Computed values

r²SCAN run on TiWRu₃Co₃ (P4̄m2, No. 115), -1% biaxial strain parallel to (100) finished: lattice constant c = 7.317 Å, crystallographic density Dx = 11.71 g/cc, average nearest-neighbor distance = 2.559 Å, smallest first-neighbour distance of titanium = 2.627 Å, maximum first-shell bond length around titanium = 2.689 Å, perpendicular strain ε⊥ along the (100) normal = 1.218 %
r²SCAN run on CsHgNO3Cl2 (P63/mmc), +1% biaxial strain in the (10-10) plane finished: lattice constant c = 11.53 Å, crystallographic density Dx = 4.391 g/cc, average nearest-neighbor distance = 1.933 Å, smallest first-neighbour distance of chlorine = 2.315 Å, maximum first-shell bond length around chlorine = 2.315 Å, perpendicular strain ε⊥ along the (101̄0) normal = -0.744 %
r²SCAN run on AlAuF₆ (R3̄, No. 148) (remark: doubtful) finished: lattice constant c = 13.68 Å, mean Au-site bond distance (CN = 6) = 2.123 Å
r²SCAN run on wurtzite CdTe (P6₃mc, No. 186), +0.8% biaxial strain parallel to (101̄0) finished: lattice constant c = 7.658 Å, crystallographic density Dx = 5.602 g/cc, average nearest-neighbor distance = 2.842 Å, smallest first-neighbour distance of cadmium = 2.842 Å, maximum first-shell bond length around cadmium = 2.855 Å, perpendicular strain ε⊥ along the (101̄0) normal = -0.796 % [observed: unstrained CdTe (wurtzite, P63mc): a = 4.57, c = 7.47 Å (298 K), density 5.9 g/cm³ (300 K)]
PBEsol run on Sc2Ti2Ir3 (R-3m), +3% uniaxial strain along [1-100] finished: lattice constant c = 21.72 Å, crystallographic density Dx = 10.47 g/cc, average nearest-neighbor distance = 2.654 Å, smallest first-neighbour distance of iridium = 2.592 Å, maximum first-shell bond length around iridium = 3.052 Å, mean lateral strain ε_lat = -0.999 %
PBEsol run on Ba3Y4O9 (R3), +1% biaxial strain in the (10-10) plane finished: lattice constant c = 25.53 Å, crystallographic density Dx = 5.605 g/cc, average nearest-neighbor distance = 2.301 Å, smallest first-neighbour distance of oxygen = 2.193 Å, maximum first-shell bond length around oxygen = 2.447 Å, perpendicular strain ε⊥ along the (101̄0) normal = -0.765 % [observed: unstrained Ba3Y4O9 (R3): a = 6.11, c = 25.187 Å (293 K, X-ray and neutron powder diffraction)]
r²SCAN run on Nb₂CN (P3̄m1, No. 164), -0.75% biaxial strain parallel to (101̄0) finished: lattice constant c = 16.31 Å, crystallographic density Dx = 8.128 g/cc, average nearest-neighbor distance = 2.189 Å, smallest first-neighbour distance of carbon = 2.161 Å, maximum first-shell bond length around carbon = 2.240 Å, perpendicular strain ε⊥ along the (101̄0) normal = 0.478 %
r²SCAN run on LaY₃Ag₄O₄ (I4mm, No. 107), -2% biaxial strain parallel to (100) finished: lattice constant c = 14.81 Å, crystallographic density Dx = 6.737 g/cc, average nearest-neighbor distance = 2.437 Å, smallest first-neighbour distance of yttrium = 2.208 Å, maximum first-shell bond length around yttrium = 2.212 Å, perpendicular strain ε⊥ along the (100) normal = 0.960 %
PBEsol run on rutile GeO₂ (P4₂/mnm, No. 136), uniaxially strained by +1% along [100] finished: lattice constant c = 2.882 Å, crystallographic density Dx = 6.123 g/cc, average nearest-neighbor distance = 1.885 Å, smallest first-neighbour distance of oxygen = 1.885 Å, maximum first-shell bond length around oxygen = 1.923 Å, mean lateral strain ε_lat = -0.326 % [observed: unstrained GeO2 (tetragonal, P42/mnm): a = 4.4, c = 2.9 Å, density 6.28 g/cm³ (single crystal)]
r²SCAN run on ordered Hf₀.₂Ti₀.₈C (R3̄m, No. 166), uniaxially strained by -3% along [112̄0] finished: lattice constant c = 38.28 Å, crystallographic density Dx = 6.830 g/cc, average nearest-neighbor distance = 2.167 Å, smallest first-neighbour distance of titanium = 2.158 Å, maximum first-shell bond length around titanium = 2.199 Å, mean lateral strain ε_lat = 0.633 %
PBEsol run on LaMnIn₅ (P4/mmm, No. 123), -0.5% biaxial strain parallel to (100) finished: lattice constant c = 7.564 Å, crystallographic density Dx = 7.759 g/cc, average nearest-neighbor distance = 2.903 Å, smallest first-neighbour distance of manganese = 2.746 Å, maximum first-shell bond length around manganese = 2.761 Å, perpendicular strain ε⊥ along the (100) normal = 0.313 %
r²SCAN run on SiO2 (I41/amd), -1% uniaxial strain along [100] finished: lattice constant c = 42.14 Å, crystallographic density Dx = 1.675 g/cc, average nearest-neighbor distance = 1.609 Å, smallest first-neighbour distance of oxygen = 1.598 Å, maximum first-shell bond length around oxygen = 1.623 Å, mean lateral strain ε_lat = 0.295 % [observed: unstrained SiO2 (amorphous, fused quartz fiber): density 2.2 g/cm³]
r²SCAN run on Hf₄AgIn₃ (I4/mmm, No. 139), +3% biaxial strain parallel to (100) finished: lattice constant c = 18.07 Å, crystallographic density Dx = 11.39 g/cc, average nearest-neighbor distance = 3.063 Å, smallest first-neighbour distance of hafnium = 3.057 Å, maximum first-shell bond length around hafnium = 3.205 Å, perpendicular strain ε⊥ along the (100) normal = -3.315 %
PBEsol run on GdCuSi (P6₃/mmc, No. 194), -1.5% biaxial strain parallel to (101̄0) finished: lattice constant c = 7.430 Å, crystallographic density Dx = 7.634 g/cc, average nearest-neighbor distance = 2.571 Å, smallest first-neighbour distance of copper = 2.359 Å, maximum first-shell bond length around copper = 2.388 Å, perpendicular strain ε⊥ along the (101̄0) normal = 0.923 %
HSE06 run on rhombohedral CdSnO₃, uniaxially strained by +2% along [112̄0] finished: lattice constant c = 14.99 Å, crystallographic density Dx = 7.096 g/cc, average nearest-neighbor distance = 2.084 Å, smallest first-neighbour distance of cadmium = 2.221 Å, maximum first-shell bond length around cadmium = 2.513 Å, mean lateral strain ε_lat = -0.685 % [observed: unstrained CdSnO3 (ilmenite, R-3): a = 5.453, c = 14.96 Å (298 K); unstrained CdSnO3 (perovskite type, Pnma): density 7.615 g/cm³ (X-ray cell volume)]
r²SCAN run on Nb₅Se₄ (I4/m, No. 87), uniaxially strained by +0.75% along [100] finished: lattice constant c = 3.445 Å, crystallographic density Dx = 7.588 g/cc, average nearest-neighbor distance = 2.640 Å, smallest first-neighbour distance of niobium = 2.606 Å, maximum first-shell bond length around niobium = 2.887 Å, mean lateral strain ε_lat = -0.290 % [observed: unstrained Nb5Se4 (Ti5Te4 type, I4/m): a = 9.871, c = 3.453 Å]
r2SCAN+D3(BJ) run on Hf₃Te₂ (I4/mmm, No. 139), uniaxially strained by +2.25% along [100] finished: lattice constant c = 18.13 Å, crystallographic density Dx = 10.59 g/cc, average nearest-neighbor distance = 2.939 Å, smallest first-neighbour distance of tellurium = 2.922 Å, maximum first-shell bond length around tellurium = 3.011 Å, mean lateral strain ε_lat = -0.723 % [observed: unstrained Hf3Te2 (I4/mmm): a = 3.684, c = 17.901 Å (cell quoted from ICSD entry 75936)]
r²SCAN run on BaRuPF (P4/nmm, No. 129), uniaxially strained by +1% along [100] finished: lattice constant c = 9.331 Å, crystallographic density Dx = 6.118 g/cc, average nearest-neighbor distance = 2.469 Å, smallest first-neighbour distance of fluorine = 2.609 Å, maximum first-shell bond length around fluorine = 2.896 Å, mean lateral strain ε_lat = -0.324 %
HSE06 run on rhombohedral KNbO3 (R3m), -3% biaxial strain in the (11-20) plane finished: lattice constant c = 6.773 Å, crystallographic density Dx = 4.801 g/cc, average nearest-neighbor distance = 2.038 Å, smallest first-neighbour distance of niobium = 1.865 Å, maximum first-shell bond length around niobium = 2.139 Å, perpendicular strain ε⊥ along the (112̄0) normal = 2.061 % [observed: unstrained KNbO3 (distorted perovskite, Amm2): density 4.62 g/cm³]
r²SCAN run on Ba₂Cu₂PAs (P6̄m2, No. 187), -3% biaxial strain parallel to (101̄0) finished: lattice constant c = 8.940 Å, crystallographic density Dx = 6.046 g/cc, average nearest-neighbor distance = 2.702 Å, smallest first-neighbour distance of phosphorus = 2.401 Å, maximum first-shell bond length around phosphorus = 2.551 Å, perpendicular strain ε⊥ along the (101̄0) normal = 1.899 %
PBEsol run on DyCuOSe (P4/nmm), -2.25% biaxial strain in the (100) plane finished: lattice constant c = 8.381 Å, crystallographic density Dx = 8.638 g/cc, average nearest-neighbor distance = 2.329 Å, smallest first-neighbour distance of oxygen = 2.205 Å, maximum first-shell bond length around oxygen = 2.242 Å, perpendicular strain ε⊥ along the (100) normal = 1.241 % [observed: unstrained DyCuOSe (P4/nmm): c = 8.753 Å]
r²SCAN run on MnFe3Co (I4mm) (remark: doubtful: the run may have ended in a false, metastable or unconverged electronic or spin state) finished: lattice constant c = 14.37 Å, crystallographic density Dx = 8.178 g/cc, average nearest-neighbor distance = 2.443 Å
HSE06 run on ZnO, +1.2% biaxial strain parallel to (101̄0) finished: lattice constant c = 5.299 Å, crystallographic density Dx = 5.551 g/cc, average nearest-neighbor distance = 1.988 Å, smallest first-neighbour distance of oxygen = 1.988 Å, maximum first-shell bond length around oxygen = 2.000 Å, perpendicular strain ε⊥ along the (101̄0) normal = -1.257 % [observed: unstrained ZnO (wurtzite, P63mc): a = 3.25, c = 5.213 Å (298 K), density 5.67 g/cm³ (300 K)]
HSE06 run on Ba2SbBr (R-3m) (remark: doubtful: two programs disagree under PBEsol) finished: lattice constant c = 23.68 Å
r²SCAN run on NiCo₃Ge₃Si (R3, No. 146), -2.4% biaxial strain parallel to (101̄0) finished: lattice constant c = 7.669 Å, crystallographic density Dx = 8.741 g/cc, average nearest-neighbor distance = 2.324 Å, smallest first-neighbour distance of germanium = 2.336 Å, maximum first-shell bond length around germanium = 2.900 Å, perpendicular strain ε⊥ along the (101̄0) normal = 2.102 %
r²SCAN run on PbBPO5 (P3121), +1.2% biaxial strain in the (10-10) plane finished: lattice constant c = 6.963 Å, crystallographic density Dx = 5.655 g/cc, average nearest-neighbor distance = 1.621 Å, smallest first-neighbour distance of phosphorus = 1.504 Å, maximum first-shell bond length around phosphorus = 1.586 Å, perpendicular strain ε⊥ along the (101̄0) normal = -0.842 % [observed: unstrained PbBPO5 (P3121): a = 6.851, c = 6.821 Å (diffraction)]
r2SCAN+D3(BJ) run on Sb2Te3 (R-3m), +0.75% biaxial strain in the (10-10) plane finished: lattice constant c = 59.35 Å, crystallographic density Dx = 6.567 g/cc, average nearest-neighbor distance = 3.015 Å, smallest first-neighbour distance of antimony = 2.972 Å, maximum first-shell bond length around antimony = 3.195 Å, perpendicular strain ε⊥ along the (101̄0) normal = -0.735 % [observed: unstrained Sb2Te3 (rhombohedral, R-3m): density 6.5 g/cm³]
r²SCAN run on θ-TaN (P-6m2), -1.2% biaxial strain in the (10-10) plane finished: lattice constant c = 2.850 Å, crystallographic density Dx = 15.30 g/cc, average nearest-neighbor distance = 2.206 Å, smallest first-neighbour distance of tantalum = 2.206 Å, maximum first-shell bond length around tantalum = 2.221 Å, perpendicular strain ε⊥ along the (101̄0) normal = 0.649 % [observed: unstrained TaN (P-6m2): a = 2.934, c = 2.883 Å (powder XRD refinement); unstrained TaN (phase not stated): density 14.1 g/cm³ (X-ray density)]
r²SCAN run on Ti₅Te₄ (I4/m, No. 87), +0.8% biaxial strain parallel to (100) finished: lattice constant c = 3.787 Å, crystallographic density Dx = 6.329 g/cc, average nearest-neighbor distance = 2.802 Å, smallest first-neighbour distance of titanium = 2.787 Å, maximum first-shell bond length around titanium = 2.970 Å, perpendicular strain ε⊥ along the (100) normal = -0.878 % [observed: unstrained Ti5Te4 (tetragonal, I4/m): a = 10.164, c = 3.772 Å]
PBEsol run on USb₂ (P4/nmm, No. 129), uniaxially strained by +1% along [100] finished: lattice constant c = 8.499 Å, crystallographic density Dx = 10.39 g/cc, average nearest-neighbor distance = 3.052 Å, smallest first-neighbour distance of antimony = 3.009 Å, maximum first-shell bond length around antimony = 3.212 Å, mean lateral strain ε_lat = -0.411 % [observed: unstrained USb2 (Cu2Sb type, P4/nmm): a = 4.272, c = 8.741 Å; unstrained USb2 (tetragonal, P4/nmm): density 10.04 g/cm³]
r²SCAN run on MoRu2Ni (P4/mmm), +0.8% uniaxial strain along [100] finished: lattice constant c = 3.639 Å, crystallographic density Dx = 11.13 g/cc, average nearest-neighbor distance = 2.633 Å, smallest first-neighbour distance of molybdenum = 2.633 Å, maximum first-shell bond length around molybdenum = 2.704 Å, mean lateral strain ε_lat = -0.253 %
HSE06 run on Al4SnGeTe2 (I-4), +2.4% uniaxial strain along [110] finished: lattice constant c = 12.13 Å, crystallographic density Dx = 3.989 g/cc, average nearest-neighbor distance = 2.565 Å, smallest first-neighbour distance of germanium = 2.472 Å, maximum first-shell bond length around germanium = 2.486 Å, mean lateral strain ε_lat = -0.576 %